Calculated properties

orthorhombic As₂Ga₃Sb (space group Imm2) by MACE-MPA-0+D3(BJ) (machine-learned potential) (remark: without LO-TO splitting) => highest-frequency Γ mode without LO–TO splitting 255 cm^-1
trigonal AsCuS₂ (space group P3m1) by WC (remark: without LO-TO splitting) => highest-frequency Γ mode without LO–TO splitting 358 cm^-1
TaZrPt2Te8 (space group P2/m) by PET-MAD-S 1.6 (machine-learned potential) (remark: doubtful: it relaxed to a cell whose proportions differ from the given one's by over 8%; without LO-TO splitting) => highest-frequency Γ mode without LO–TO splitting 190 cm^-1
orthorhombic Nb₃O₈W (space group Cmmm) by SevenNet-0 (machine-learned potential) (remark: doubtful: it relaxed to a cell whose proportions differ from the given one's by over 8%; without LO-TO splitting) => highest-frequency Γ mode without LO–TO splitting 587 cm^-1
cubic CoFeNi₆ (space group Fm3̄m) by PET-OMat-S (machine-learned potential) (remark: without LO-TO splitting) => highest-frequency Γ mode without LO–TO splitting 296 cm^-1
orthorhombic ordered In₀.₅Al₀.₂₅Ga₀.₂₅P₀.₇₅As₀.₂₅ (space group Pmm2) by r2SCAN meta-GGA (remark: without LO-TO splitting) => highest-frequency Γ mode without LO–TO splitting 394 cm^-1
CuPt-ordered In₀.₅Ga₀.₅P, uniaxially strained by +1.5% along [0001] by GFN1-xTB (tight binding) (remark: without LO-TO splitting) => highest-frequency Γ mode without LO–TO splitting 339 cm^-1 [measured: unstrained In0.5Ga0.5P (alloy, F-43m): highest zone-centre phonon = 372 cm⁻¹ (infrared transmission)]
rhombohedral ordered LaIn₀.₅Ga₀.₅O₃ (space group R3) by MACE-MPA-0 (machine-learned potential) (remark: without LO-TO splitting) => highest-frequency Γ mode without LO–TO splitting 555 cm^-1